Computed values

1. Gd3KS4F2 in P-3m1: r²SCAN+rVV10 (remark: the magnetic order is undecided) largest atomic moment 6.96 μB, magnetisation 1.09 T, lead of parallel spins over the best other order -1 meV per magnetic atom
2. Mn3Zn2O8 in P4332: HSE06 (remark: the magnetic order is undecided) largest atomic moment 2.52 μB, magnetisation 0.00 T
3. Co21Si2C6 in Fm-3m: GGA-PBEsol largest atomic moment 1.62 μB, magnetisation 0.72 T, size of the spin polarisation at Fermi level 14 %, lead of parallel spins over the best other order 26 meV per magnetic atom
4. FePt (iron platinum) in P4/nmm: r²SCAN largest atomic moment 3.18 μB, magnetisation 1.45 T, size of the spin polarisation at Fermi level 61 %, lead of parallel spins over the best other order 8 meV per magnetic atom [experimental value: FePt (L1_0, P4/mmm): saturation magnetisation 1.433 T (approximate); FePt (P4/mmm): ordered moment 2.8 μB (for Fe)]